Calculated properties

Sr2NH in R3m was studied in PET-MAD-S 1.6+D3(BJ) (machine-learned potential), where its average volume per atom equals 19.5 Å³/atom.
Within HSE, W2CSi in Pmm2 is found to have an average volume per atom of 13.0 Å³/atom.
Within MACE-MPA-0 (machine-learned potential), Cs2SiCl6 in Fm-3m is found to have an average volume per atom of 31.6 Å³/atom.
Within HSE, Ag2Ga2TeSe3 in C2 is found to have an average volume per atom of 26.5 Å³/atom.
NaZnAsO4 in I-4 (-2% uniaxial strain along [100]) was studied in r²SCAN, where its average volume per atom equals 14.2 Å³/atom.
MgZnO2 in P-6m2 (at 4 GPa) was studied in r²SCAN, where its average volume per atom equals 10.9 Å³/atom.
NiRu2Al3 in P-3m1 was studied in DFT-LDA, where its average volume per atom equals 12.4 Å³/atom.
Ag5BrI4 in I4/mmm (+2% biaxial strain in the (110) plane) was studied in AM05, where its average volume per atom equals 27.7 Å³/atom.
LiBrF4 in I-4 was studied in GGA-PBEsol (remark: doubtful), where its average volume per atom equals 16.2 Å³/atom.
MnCo4Ga3 in R-3m (-3.6% biaxial strain in the (0001) plane) was studied in GGA-PBEsol, where its average volume per atom equals 10.9 Å³/atom.
Within MACE-MPA-0 (machine-learned potential), ZrIr2Li in P4/mmm is found to have an average volume per atom of 15.4 Å³/atom.
TlPF6 in R-3m was studied in DFT-LDA, where its average volume per atom equals 13.3 Å³/atom. As measured, TlPF6 (Pa-3) has a volume of 15.64 Å³/atom (diffraction).
ZnCdTe2 in P-4m2 (1 + 1 superlattice) was studied in optB88-vdW, where its average volume per atom equals 32.1 Å³/atom.
Within r2SCAN+D3(BJ)-ATM, WReS3Te in P3m1 is found to have an average volume per atom of 19.5 Å³/atom.
Within HSE, Cu4SnBi in F-43m is found to have an average volume per atom of 16.7 Å³/atom.
Within rVV10, Zr3S2Se4 in P-3m1 (+2% biaxial strain in the (0001) plane) is found to have an average volume per atom of 25.8 Å³/atom.